compound; space group; case; method; remark; result; observed
HfMoN2(11-20) surface; P-6m2, hexagonal; 5.4 Å film; r2SCAN; -; surface formation energy 1.11 J/m^2; -
sodium nitrite(010) surface; Imm2, orthorhombic; 10.8 Å film; MS2; -; calculated minimum vertical band gap 2.493 eV; bulk NaNO2 (Imm2): optical gap 3.22 eV (77 K, optical absorption onset)
KGdO2(11-20) surface; R-3m, rhombohedral; 5.2 Å film; PBEsol; -; magnetic moment 1.75 μB/atom; -
Sc2AlInSi4O14; C2, monoclinic; -; RPBE; -; calculated VBM–CBM gap 4.14 eV; -
Heusler LuCu2In(110) surface; -; 4.6 Å film; PBEsol; -; WF 3.73 eV; -
calcium disilicide; C2/m, monoclinic; Sr substituting for Ca, 1 in 12; PBEsol; -; ΔE_sub 0.27 eV; -
romarchite (stannous oxide); -; two-dimensional crystal, 4 layers; PBE+D3(BJ); -; calculated VBM–CBM gap 0.29 eV; SnO (P4/nmm): optical gap 4.2 eV (nanostructure, 1 layer, electron energy-loss onset)
ZrPI; -; two-dimensional crystal; PBE; doubtful; E_vac − E_CBM 4.77 eV; -